Rb2O3 (I-43d): theory against experiment

Density: calculated: PBE 3.52 g/cm³ | experiment: 3.53 g/cm³ (D7_3)
Volume: calculated: PBE 20.68 Å³/atom | experiment: 20.03 Å³/atom (diffraction)
Formation energy: calculated: PBE -0.909 eV/atom | experiment: -527.5 kJ/mol, or -1.093 eV/atom (formation enthalpy, 298 K); -527 kJ/mol, or -1.09 eV/atom (formation enthalpy, 298.15 K); -508.7 kJ/mol, or -1.0545 eV/atom (formation enthalpy, 298 K)